| Compound | Symmetry | Case | Method | Computed band gap [eV] | experiment |
|---|---|---|---|---|---|
| CaMgF4 | Cmc21 | at 4 GPa | RPBE | 7.25 | - |
| Ag3GeLa3Si2 | P-6, no. 174 | - | DFT (LDA) | 0.00 | - |
| Ge3N4 | P31c | - | PBEsol0 | 4.49 | - |
| H4K4NiPt | P4/mmm, no. 123 | uniaxially strained by -3% along [110], zero transverse strain | B3LYP | 1.24 | - |
| Al4CdO7 | C2/c, no. 15 | - | AM05 | 3.12 | - |
| GaAlN2 | R3m | +1.5% uniaxial strain along [11-20], other dimensions held | PBE0@PBE | 4.51 | - |
| Mg4SSeTe2 | Pm, no. 6 | under 1.5 GPa pressure | GW (G₀W₀@PBE) | 3.11 | - |
| ZrAg5Sn2 | Pmm2 | -2% biaxial strain in the (100) plane | DFT (LDA) | 0.00 | - |
| AuCu6 | R-3m | - | DFT (LDA) | 0.00 | - |
| BiFe2LaO6 | R32, no. 155 | -2.4% isotropic strain within the (0001) plane | DFT-PBE | 0.00 | unstrained BiFe2LaO6 (orthorhombic perovskite, Pnma): band gap 2.17 eV (ceramic, UV-Vis-NIR diffuse reflectance) |
| SnSeS | P1 | - | r2SCAN+D3(BJ) | 0.99 | SnSeS (alloy, P-3m1): band gap 1.59 eV (nanostructure, diffuse reflectance) |
| ordered GeS0.5Se0.5 | Pmn21, no. 31 | - | HSE06@PBE | 1.24 | GeS0.5Se0.5 (alloy, Pnma): band gap 1.28 eV (optical absorption) |
| TiSnS4 | P-3m1 | +2.4% biaxial strain in the (0001) plane | GW (G₀W₀@PBE) | 1.08 | - |
| CaCdO8S2 | Amm2, no. 38 | uniaxially strained by -1.2% along [100] | HSE06@PBE | 5.61 | - |
| In2TeSe | P4/mmm | - | DFT-PBEsol | 0.00 | - |
| willemite-II Si3N4 | I-43d | +2.4% biaxial strain in the (111) plane | PBE0@PBE | 5.81 | unstrained Si3N4 (amorphous): band gap 5.0 eV (approximate value) |